First-principles data

| Crystal | Space group | measured | Theory | V/N [Å3/atom] |
|---|---|---|---|---|
| monoclinic FeNiSi$_{2}$ | P2$_{1}$, #4 | - | GGA-PBE | 11.2 |
| tetragonal Y$_{3}$InPN$_{3}$ | P4/mmm, #123 | - | GGA-PBEsol | 16.1 |
| Hf2TaC3 | I4/mmm | - | GGA-PBEsol | 11.8 |
| wurtzite LiCl | - | LiCl (Fm-3m): volume 17.00 Å³/atom (diffraction) | PBE+D3(BJ) | 19.8 |
| brunogeierite (Fe$_{2}$GeO$_{4}$) | - | volume 10.63 Å³/atom (diffraction) | CHGNet 0.3.0 (machine-learned potential) | 11.1 |
| Co | Fm-3m | volume 11.13 Å³/atom (diffraction) | GGA-PBE | 11.0 |
| orthorhombic BaSn | Cmcm, #63 | volume 38.53 Å³/atom (diffraction) | MACE-MPA-0 (machine-learned potential) | 39.6 |
| triclinic CdZnAl$_{3}$GaO$_{8}$ | P$\bar{1}$, #2 | - | GGA-PBE | 10.6 |
| Al2InGa2P3As2 | Cm | - | GFN1-xTB (tight binding) | 22.7 |
| triclinic W$_{6}$Ta | P$\bar{1}$, #2 | - | EAM (force field) | 16.1 |
| monoclinic Pt$_{8}$GeSi$_{3}$ | Pm, #6 | - | PET-OMat-S (machine-learned potential) | 15.3 |
| tetragonal Tl$_{2}$InGaSe$_{4}$ | I$\bar{4}$2m, #121 | - | r²SCAN | 27.8 |
| MoGeSi | Pmn21 | - | MACE-MPA-0 (machine-learned potential) | 15.1 |
| TiNiGe | Pnma | - | GGA-PBE | 14.1 |
| rutile-type CaBr$_{2}$ | - | CaBr2 (Pnnm): volume 32.74 Å³/atom (diffraction) | r²SCAN | 33.7 |
| β-quartz GeO$_{2}$ | P6$_{2}$22, #180 | GeO2 (P42/mnm): volume 9.20 Å³/atom (diffraction) | r²SCAN | 16.3 |
| trigonal HgZnSSe | P3m1, #156 | - | r2SCAN+rVV10 | 23.9 |
| NbTaCoO6 | Cm | - | GGA-PBEsol | 12.0 |
| tetragonal LaAc | P4/mmm, #123 | - | PET-OMat-S (machine-learned potential) | 40.9 |
| rhombohedral InGaSe$_{2}$ | R3m, #160 | - | DFT-LDA | 25.6 |
| SbAsO4 | P21/m | volume 14.65 Å³/atom (diffraction) | rev-vdW-DF2 | 14.8 |
| hexagonal LaPd$_{2}$In | P6$_{3}$/mmc, #194 | volume 21.84 Å³/atom (293 K, diffraction) | GGA-PBEsol | 21.3 |
| trigonal In$_{2}$AsSb | P3m1, #156 | - | GGA-PBEsol | 31.3 |
| vacancy-ordered double perovskite Cs$_{2}$TeI$_{6}$ | - | - | PET-OMat-S (machine-learned potential) | 49.2 |
| GeSb2Se2Te2 | F222 | - | PET-OMat-S (machine-learned potential) | 29.9 |
| cubic CdGeFe$_{4}$O$_{8}$ | F$\bar{4}$3m, #216 | - | DFT-LDA | 10.8 |
| wurtzite SiGe | P63mc | - | PET-OMat-S (machine-learned potential) | 21.9 |
| hexagonal-diamond Ge | - | Ge (Fd-3m): volume 22.63 Å³/atom (diffraction) | rSCAN | 23.0 |
| diamond cubic Si | Fd-3m | volume 20.02 Å³/atom (diffraction) | GGA-PBE | 20.4 |
| tetragonal Cs$_{2}$Tl$_{2}$BrCl$_{5}$ | I4mm, #107 | - | MACE-MPA-0 (machine-learned potential) | 37.6 |
| rhombohedral SnGeSb$_{2}$ | R3m, #160 | - | DFT-LDA | 31.3 |
| Ba2YNbO6 | Fm-3m | volume 14.99 Å³/atom (diffraction) | r²SCAN | 15.1 |